Simulation summary

Formula	Space group	Case	Method	Remark	Result	measured
SmBiW₂O₉	Pnma	structure from r2SCAN relaxation	G0W0@r2SCAN	4f levels left out	calculated direct band gap 4.88 eV	-
IrS₂ (iridium disulfide)	Pnma	-	vdW-DF3-opt2	-	formation energy per atom -0.5 eV/atom	formation enthalpy = -138 kJ/mol
FeTe2O5Br	P21/c	-	revPBE+D3	D3 may have made this false	a-axis lattice constant 13.315 angstrom; cell parameter along the b axis 6.634 angstrom; lattice parameter c 14.314 angstrom; lattice angle β 107.92 °	-
BaHo₂CuO₅	Pnma	-	BLYP	-	cell volume per atom 14 Å3/atom	volume = 13.67 Å³/atom (diffraction)
HoAu₃	Pmmn	-	RPBE	-	cell volume per atom 21 Å3/atom	volume = 19.13 Å³/atom (diffraction)
TlCuSe₂	I-42d	-	B3LYP	-	cell volume per atom 27 Å3/atom	volume = 24.81 Å³/atom (diffraction)
CdSb-type zinc monoantimonide	-	-	revPBE+D3	-	elastic modulus C33 101 GPa; elastic modulus C44 17.3 GPa; elastic modulus C66 34.2 GPa	-
KFeO₂ (potassium ferrite)	Pbca	-	rev-vdW-DF2	-	formation energy per atom -1.7 eV/atom	formation enthalpy = -691 kJ/mol, or -1.79 eV/atom (298 K, thermochemical tables)